First-principles data

Crystal  Symmetry  System  Method  Remark  Calculated energy band gap [eV]  measured
Ti2Ta2C3  No. 2  -  r²SCAN  -  0.00  -
Hf4NbS10  No. 12  sheet, 2 layers  HSE06+D3(BJ)  -  0.00  -
Cu2SiS3  No. 43  (0 1 0) face, 11.0 Å film  r²SCAN  -  1.01  bulk Cu2SiS3 (Cc): band gap 2.56 eV (powder)
LaZnSi  F222  -  WC  -  0.00  -
La2IrGe  -  (100) film, about 11 Å thick (on the ordered crystal's own axes), with Sc for the outermost La  HSE  -  0.00  -
Pd5Zn  No. 189  (10-10) face, 8.2 Å film  HSE  -  0.00  -
MnCo  P-3m1  -  HISS  -  0.00  -
MgCoGa2  No. 14  -  GGA-PBEsol  -  0.00  -
ordered Cd0.5Hg0.5Te  -  (001) film, about 12 Å thick (on the ordered crystal's own axes)  optB86b-vdW  -  0.77  -
Hf3ZrBi2As2  P3m1  (11-20) surface, 7.8 Å film  HSE  -  0.00  -
ordered LaP0.5As0.5  No. 166  (11-20) face, 4.3 Å film  MVS  -  1.56  -
MgZr3Pt2PdAl2  No. 38  (1 1 0) face, 5.2 Å film  optPBE-vdW  -  0.00  -
Ti3Mo5  C2/m  (010) surface, 11.2 Å film  r²SCAN  -  0.00  -
Sr2CaBN3  No. 123  (1 1 0) face, 13.0 Å film  HISS  -  1.86  -
LiCrGe2O6  No. 15  (0 0 1) face, 5.1 Å film  HISS  -  4.11  -
tantala  No. 55  -  HSE  -  4.47  Ta2O5 (Amm2): band gap 4.0 eV (powder, diffuse reflectance)
SrMnF6  No. 166  (11-20) face, 3.6 Å film  HSE  -  5.44  -
Mn5FeCo6  No. 65  (0 1 0) face, 6.0 Å film  HISS  -  0.00  -
zinc telluride  No. 136  (1 0 0) face, 18.5 Å film  vdW-DF2  -  1.26  bulk ZnTe (F-43m): band gap 2.3 eV (bulk)
ordered K0.8Na0.2At  No. 166  (11-20) face, 7.5 Å film  r²SCAN+rVV10  -  3.19  -
In4GaNAs4  No. 82  (1 0 0) face, 13.6 Å film  GGA-PBEsol  -  0.52  -
CoSn4  I41/acd  (001) surface, 17.3 Å film  BEEF-vdW  -  0.00  -
Hg2ZnSeTe2  Cm  (010) surface, 8.8 Å film  HSE  -  1.68  -
Cs2Tl3I2Br3  C2/m  -  optB88-vdW  -  2.77  -
Ni2AuCu  No. 99  (1 1 0) face, 7.7 Å film  HSE  -  0.00  -
Sc2Ge  No. 129  (0 0 1) face, 7.4 Å film  HSE03  -  0.00  -
Y2Pt6Al  No. 12  (0 0 1) face, 6.0 Å film  HSE  -  0.00  -
Co4CuSe8  F-43m  (001) surface, 4.9 Å film  HSE  -  0.00  -
YMn3Al4O12  No. 204  -  vdW-DF-cx+U  not the ground state  2.68  -
Fe3Ga  Cmcm  -  r²SCAN  -  0.00  -
HgZn2S2Te  No. 44  -  HISS+SOC  -  1.32  -
Ta2W3Mo2  No. 166  (10-11) face, 11.4 Å film  HSE  -  0.00  -